Simulation summary

Calculations on ordered HfNbS<sub>3.5</sub>Te<sub>0.5</sub> (Cm, no. 8) with rVV10 yield an average DOS within approximately ±0.4 eV of the Fermi level of 0.496 states/eV per atom. With r2SCAN+SOC, we obtain for P incorporated on the C sublattice (PC) (site 1 of 3) in Zr<sub>8</sub>C<sub>5</sub>N<sub>3</sub> (R-3m, no. 166) (10% P-doped) an average DOS within approximately ±0.4 eV of the Fermi level of 0.238 states/eV per atom. With HSE06, we obtain for Sc substituting for Y in Mg3Y3CuZnAl (P-6) (1 in 9) an average DOS within approximately ±0.4 eV of the Fermi level of 0.562 states/eV per atom. With GGA-PBEsol, we obtain for Ge substituting for V in B2 VRu (Pm-3m) (25% Ge) an average DOS within approximately ±0.4 eV of the Fermi level of 1.259 states/eV per atom, a spin polarisation of the electronic states near the Fermi level of 30.90 %, a total spin magnetic moment of the cell of 1.809 μB and a maximum site-projected spin moment of 0.598 μB. With vdW-DF-cx, we obtain for neutral interstitial Ag (Ag<sub>i</sub>) in Ag<sub>6</sub>Sn<sub>5</sub> (C2/c, no. 15) (simulation box of 44 atoms) an average DOS within approximately ±0.4 eV of the Fermi level of 0.363 states/eV per atom. Calculations on a neutral N-on-C antisite in Ti2TaC2N (P-3m1) (24-atom cell) with GGA-PBEsol yield an average DOS within approximately ±0.4 eV of the Fermi level of 0.356 states/eV per atom. With r2SCAN+SOC, we obtain for neutral antisite C on the Si sublattice (CSi) (site 1 of 2) in NbTi<sub>2</sub>Si<sub>2</sub>C<sub>5</sub> (P3m1, no. 156) (simulation box of 30 atoms) an average DOS within approximately ±0.4 eV of the Fermi level of 0.274 states/eV per atom. Calculations on Au incorporated on the Pt sublattice (AuPt) (next to 12 Pt) in Pt<sub>7</sub>Cu (Fm-3m, no. 225) (1 in every 28 substituted) with BEEF-vdW yield an average DOS within approximately ±0.4 eV of the Fermi level of 1.239 states/eV per atom. With HISS, we obtain for Zr incorporated on the Cr sublattice (ZrCr) in C15 TiCr<sub>2</sub> (1 in every 16 substituted) an average DOS within approximately ±0.4 eV of the Fermi level of 0.462 states/eV per atom. Calculations on Ta<sub>2</sub>W<sub>2</sub>MoN<sub>5</sub> (P-6m2, no. 187) with r²SCAN yield an average DOS within approximately ±0.4 eV of the Fermi level of 0.371 states/eV per atom. With GGA-PBEsol, we obtain for a neutral In vacancy (VIn) (site 2 of 4) in CaLa<sub>2</sub>In<sub>9</sub> (P4/mmm, no. 123) (simulation box of 24 atoms) an average DOS within approximately ±0.4 eV of the Fermi level of 0.565 states/eV per atom. Calculations on A15 Cr<sub>3</sub>Si with SCAN yield an average DOS within approximately ±0.4 eV of the Fermi level of 0.651 states/eV per atom. With GGA-PBEsol, we obtain for MnFe<sub>4</sub>Pt<sub>3</sub>Ni<sub>2</sub> (C2/m, no. 12) an average DOS within approximately ±0.4 eV of the Fermi level of 1.000 states/eV per atom, a spin polarisation of the electronic states near the Fermi level of -6.34 % and a maximum site-projected spin moment of 3.005 μB. With r2SCAN+rVV10, we obtain for a neutral C interstitial in Mo2CrIr5 (Amm2) (32-atom cell) an average DOS within approximately ±0.4 eV of the Fermi level of 0.636 states/eV per atom. With GGA-PBEsol, we obtain for TaCrP (P31m, no. 157) an average DOS within approximately ±0.4 eV of the Fermi level of 0.723 states/eV per atom, a spin polarisation of the electronic states near the Fermi level of 9.68 % and a maximum site-projected spin moment of 0.181 μB. Calculations on ScHfIr<sub>2</sub> (Cmmm, no. 65) with LDA yield an average DOS within approximately ±0.4 eV of the Fermi level of 0.566 states/eV per atom. With r²SCAN, we obtain for W incorporated on the Nb sublattice (WNb) in NbNi<sub>5</sub> (F-43m, no. 216) (1 in every 4 substituted) an average DOS within approximately ±0.4 eV of the Fermi level of 0.822 states/eV per atom. Calculations on a neutral Al vacancy (VAl) (next to 5 Cu and 3 Ru) in RuCu<sub>8</sub>Al<sub>3</sub> (P3m1, no. 156) (simulation box of 48 atoms) with r2SCAN+SOC yield an average DOS within approximately ±0.4 eV of the Fermi level of 0.378 states/eV per atom. Calculations on PtPd<sub>2</sub>Ni<sub>9</sub> (P4/mmm, no. 123) with GGA-PBEsol yield an average DOS within approximately ±0.4 eV of the Fermi level of 1.490 states/eV per atom, a spin polarisation of the electronic states near the Fermi level of -59.23 % and a maximum site-projected spin moment of 0.730 μB. With r²SCAN, we obtain for a neutral interstitial H atom (H<sub>i</sub>) in CuCoCr<sub>4</sub>S<sub>8</sub> (F-43m, no. 216) (simulation box of 28 atoms) an average DOS within approximately ±0.4 eV of the Fermi level of 0.269 states/eV per atom, a spin polarisation of the electronic states near the Fermi level of 82.27 %, a total spin magnetic moment of the cell of 27 μB and a maximum site-projected spin moment of 2.884 μB. Calculations on Sr<sub>10</sub>Si<sub>10</sub>O (C2/m, no. 12) with HSE06 yield an average DOS within approximately ±0.4 eV of the Fermi level of 0.238 states/eV per atom. Calculations on As incorporated on the Pt sublattice (AsPt) in L12 TiPt<sub>3</sub> (1 in every 24 substituted) with MS-PBEl yield an average DOS within approximately ±0.4 eV of the Fermi level of 0.737 states/eV per atom. With MS-B86bl, we obtain for CuCr<sub>2</sub>O<sub>4</sub> (Fd-3m, no. 227) an average DOS within approximately ±0.4 eV of the Fermi level of 0.479 states/eV per atom, a spin polarisation of the electronic states near the Fermi level of 99.47 % and a maximum site-projected spin moment of 2.730 μB. In the lab, CuCr2O4 (Fddd) shows an ordered moment of 2.61 μB (for Cr, 2 K, neutron powder diffraction). Calculations on La<sub>2</sub>BiO<sub>2</sub> (I4/mmm, no. 139) with BEEF-vdW yield an average DOS within approximately ±0.4 eV of the Fermi level of 0.180 states/eV per atom. Calculations on a neutral Y-on-Ca antisite in CaY2Al9 (R-3m) (48-atom cell) with GGA-PBEsol yield an average DOS within approximately ±0.4 eV of the Fermi level of 0.472 states/eV per atom. With HSE06, we obtain for Nb<sub>2</sub>VGe<sub>6</sub> (C222, no. 21) an average DOS within approximately ±0.4 eV of the Fermi level of 0.314 states/eV per atom. Calculations on a neutral Ga vacancy (VGa) in AuGa<sub>2</sub>Se<sub>4</sub> (P-42m, no. 111) (simulation box of 28 atoms) with r2SCAN+SOC yield an average DOS within approximately ±0.4 eV of the Fermi level of 0.378 states/eV per atom. Calculations on a neutral Li interstitial in SnHf2MoS8 (C2/m) (24-atom cell) with GGA-PBEsol yield an average DOS within approximately ±0.4 eV of the Fermi level of 0.366 states/eV per atom. Calculations on neutral antisite Ru on the Ti sublattice (RuTi) (site 3 of 4) in Ti<sub>4</sub>TaRu<sub>3</sub>Cu<sub>2</sub> (Cm, no. 8) (simulation box of 30 atoms) with GGA-PBEsol yield an average DOS within approximately ±0.4 eV of the Fermi level of 0.710 states/eV per atom. Calculations on a neutral Al vacancy (VAl) (next to 4 Ag and 6 Al) in YAg<sub>5</sub>Al<sub>7</sub> (C2, no. 5) (simulation box of 26 atoms) with HSE06 yield an average DOS within approximately ±0.4 eV of the Fermi level of 0.233 states/eV per atom. Calculations on CaMgAg<sub>2</sub>Au<sub>3</sub> (C2, no. 5) with r2SCAN+D3(BJ)-ATM+SOC yield an average DOS within approximately ±0.4 eV of the Fermi level of 0.314 states/eV per atom and a mixing enthalpy with respect to I-4m2 CaMgAg<sub>5</sub> and I-4m2 CaMgAu<sub>5</sub> of -50.30 meV atom⁻¹. Calculations on Zr incorporated on the Ir sublattice (ZrIr) in IrGe<sub>4</sub> (P3<sub>1</sub>21, no. 152) (1 in every 6 substituted) with r²SCAN yield an average DOS within approximately ±0.4 eV of the Fermi level of 0.296 states/eV per atom.